First-principles data

formula  symmetry  experiment  functional  result
MgV2O6  C2/c  -  r²SCAN  zz component of the Mg electric-field-gradient tensor in its principal axis system -0.51 ×10²¹ V/m²; (Vxx − Vyy)/Vzz at the Mg site 0.91; modulus of the magnesium nuclear quadrupole coupling e²Qq/h 2.45 MHz; highest pure quadrupole resonance frequency of magnesium 0.657 MHz; zz component of the V electric-field-gradient tensor in its principal axis system -3.87 ×10²¹ V/m²; (Vxx − Vyy)/Vzz at the V site 0.28
Cs3La2DyS6  C2/m  -  r²SCAN+rVV10  electron band mass 0.55 m₀
monoclinic TlH2PO4  P21/c, #14  -  r²SCAN  zz component of the Tl electric-field-gradient tensor in its principal axis system 5.17 ×10²¹ V/m²; (Vxx − Vyy)/Vzz at the Tl site 0.43; zz component of the P electric-field-gradient tensor in its principal axis system -2.47 ×10²¹ V/m²; (Vxx − Vyy)/Vzz at the P site 0.79
rhombohedral magnesium sulfide MgS  R3m, #160  MgS (Fm-3m): bulk modulus 78.9 GPa (powder, high-pressure equation of state)  r²SCAN  dE_g/dP 87.9 meV/GPa; calculated volume deformation potential of the band gap aV -5.27 eV; calculated derivative of the smallest direct gap with respect to ln V -5.27 eV; B 59.9 GPa